Simulation summary

Task: estimate the DFT (LDA) result for PdNiSi2 [P4mm] (remark: without LO-TO splitting).
Answer: ω_max(Γ) 401 cm-1

When YC2 (I4/mmm) is measured, the volume is 13.95 Å³/atom (diffraction).
Q: What does PET-MAD-S 1.6 (machine-learned potential) give for YC2 [P6/mmm]?
A: The mean atomic volume is 10.7 Å3/atom.

Q: What does PBE+D3(BJ) give for Br3 I1 Mg2 [No. 156] (uniaxial strain ∥ [11-20]: -1.5%)?
A: The lowest q = 0 optical phonon frequency ν_opt (minus sign if imaginary) is 22.22 cm-1 and the orientationally averaged electronic relative permittivity εr,∞ is 3.717.

Task: estimate the SevenNet-l3i5 (machine-learned potential) result for C1 Hf1 N2 Ti2 [No. 156] (ε_biax = +2% in the (0001) plane).
Answer: E_strain 12.17 meV/atom and average of the two in-plane principal stresses (tension taken as positive) 9.056 GPa

When Ga1 Gd1 (Cmcm) is measured, the ordered moment is 6.7 μB (for Gd, give or take 0.4, at 3.6 K, by neutron diffraction, on a powder).
Task: estimate the DFT (PBEsol) result for Ga1 Gd1 [No. 63] (ε_biax = -0.5% in the (001) plane).
Answer: density of states within about 0.2 eV of the Fermi energy 0.839 states/eV per atom, avg. Fermi velocity vF 2.916 10⁵ m/s, electron spin polarization in an energy window around EF -2.71 %, largest local magnetic moment (spin contribution) 6.927 Bohr magnetons, E_strain 0.522 meV/atom and average of the two in-plane principal stresses (tension taken as positive) -0.608 GPa

Task: estimate the DFT (r2SCAN) result for Ge1 Sn1 [No. 44] (ε_biax = +1% in the (010) plane) (remark: doubtful).
Answer: density of states within about 0.2 eV of the Fermi energy 0.077 states/eV per atom

Q: What does DFT (PBEsol) give for Ca1 N1 Sb1 Zn2 [No. 47]?
A: The density of states within about 0.2 eV of the Fermi energy is 0.284 states/eV per atom.

Q: What does DFT (PBEsol) give for Co3 Pt4 Sn4 [No. 156]?
A: The calculated electronic band gap is 0.00 eV.